Task: estimate the r2SCAN result for silver indium telluride (R3m) (remark: without LO-TO splitting).
Answer: ω_max(Γ) 185 cm⁻¹
As measured, AgInTe2 (I-42d) has a highest zone-centre phonon of 168 cm⁻¹ (far-infrared reflectivity).

Task: estimate the PBEsol result for LuSb₂O₄Cl (P4/mmm) ((100) plane strained biaxially by +2.4%).
Answer: lowest q = 0 optical phonon frequency ν_opt (minus sign if imaginary) 63.30 cm⁻¹, average high-frequency dielectric constant 6.122 and polarization-averaged long-wavelength refractive index 2.474